Simulation summary

NaAsF6 (space group R-3) was studied in GLLB-SC, where its electron effective mass m* equals 1.25 m_0. Within r²SCAN+rVV10, Rb3I2Cl (space group Cmcm) is found to have a formation enthalpy of -2.00 eV/atom. Within MACE-MPA-0 (machine-learned potential), SrSb2HfO6 (space group R3) (remark: without LO-TO splitting) is found to have a highest-frequency Γ mode without LO–TO splitting of 647 cm^-1. Within LDA, ZnAl5 (space group P-6m2) is found to have a calculated bandgap energy of 0.00 eV. Within HSE06, NaKS (space group Pnma) is found to have a minimum optical phonon frequency ω_min at the Γ point (imaginary modes negative) of -85.67 cm^-1. Li2NaAsBr6 (space group R-3) was studied in r2SCAN, where its calculated bandgap energy equals 3.40 eV. FeV2NbTi2 (space group C2/m) (biaxially strained by -3% in the (100) plane) was studied in r2SCAN, where its maximum distance from Ti to its first-shell neighbors equals 3.132 Å and its out-of-plane strain ε_⊥ for the (100) orientation equals 3.192 %. Al3In2As3P2 (space group Imm2) (under 6 GPa) was studied in PBEsol, where its minimum optical phonon frequency ω_min at the Γ point (imaginary modes negative) equals 43.70 cm^-1. Within rVV10, SnHf2S4Se2 (space group Cm) (remark: doubtful) is found to have an electron effective mass m* of 0.71 m_0. MgRbAsCl6 (space group P312) was studied in TASK, where its electron effective mass m* equals 3.33 m_0. Mg3Y3AgSi2 (space group P-62m) was studied in PBEsol, where its formation enthalpy equals -0.59 eV/atom. A15 SnMo3 was studied in PET-MAD-S 1.6 (machine-learned potential), where its minimum optical phonon frequency ω_min at the Γ point (imaginary modes negative) equals 107.2 cm^-1. PtB (space group P4/nmm) was studied in r2SCAN, where its c-axis resistivity–mean free path product equals 13.18 10⁻¹⁶ Ω m². MoNbTaP3 (space group Cm) was studied in HSE06, where its electronic density of states near the Fermi level (within about 0.2 eV) equals 0.313 states/eV per atom. Within AM05, CoIr4 (space group I4/m) is found to have a magnetic moment of 0.28 μB per atom. Within v2-sregTM, TiHf3CN3 (space group P3m1) is found to have an electronic density of states near the Fermi level (within about 0.2 eV) of 0.271 states/eV per atom. Pd3NbMg2 (space group P4/mmm) (biaxially strained by +1% in the (100) plane) was studied in r2SCAN (remark: without LO-TO splitting), where its highest-frequency Γ mode without LO–TO splitting equals 282 cm^-1. AlGa2In2As5 (space group Imm2) was studied in PET-OMAD-S+D3(BJ) (machine-learned potential), where its minimum optical phonon frequency ω_min at the Γ point (imaginary modes negative) equals 39.09 cm^-1, its direction-averaged lattice contribution to the thermal conductivity at 300 K equals 10.56 W/m·K and its Tr(κ_L)/3 at 300 K with zero isotopic mass variance equals 10.60 W/m·K. ZnK2SiTe4 (space group I-42m) was studied in N12, where its single-crystal elastic constant C33 equals 54.62 GPa, its single-crystal elastic constant C44 equals 8.03 GPa, its highest Gamma-point phonon wavenumber of the calculated cell equals 357.8 cm^-1, its isotropic Poisson ratio (VRH) equals 0.259, its longitudinal wave speed c_L in a polycrystal equals 2.668 km/s and its polycrystalline shear wave velocity equals 1.522 km/s. Within PET-OMat-S (machine-learned potential), orthorhombic OsB2 (under 3 GPa) is found to have a mean atomic volume of 9.2 Å3/atom. Measurements on OsB2 (Pmmn) at ambient pressure find a volume of 9.14 Å³/atom (diffraction). Ti3W5 (space group Pm) was studied in PBEsol, where its mean atomic volume equals 15.9 Å3/atom. Within optB86b-vdW, CaSr3Sb4N4 (space group Cm) (remark: doubtful: it includes the strain energy of another functional's geometry) is found to have an energy relative to the composition-weighted average of CaSbN and SrSbN in their P21/m forms of 9.137 meV per atom. ordered In0.6Al0.4As (space group R3m) (uniaxial strain ε = +1.5% along [0001]) was studied in WC, where its calculated bandgap energy equals 0.00 eV. AgPdCa (space group Imma) (keeping the CaPdCu lattice) was studied in r2SCAN, where its electron-phonon mass enhancement parameter λ equals 0.120 and its electron mean free path at 300 K equals 28.12 nm.